Calculations on spinel ZnFe2O4 (space group Fd-3m) with GGA-PBEsol (remark: not the ground state; doubtful) yield a DOS within ~0.4 eV of E$_{F}$ of 0.998 states/eV per atom and a maximum local spin moment of 3.312 μB. In the lab, it shows an ordered moment of 3 μB (single crystal, for Fe, 6 K, single-crystal neutron diffraction).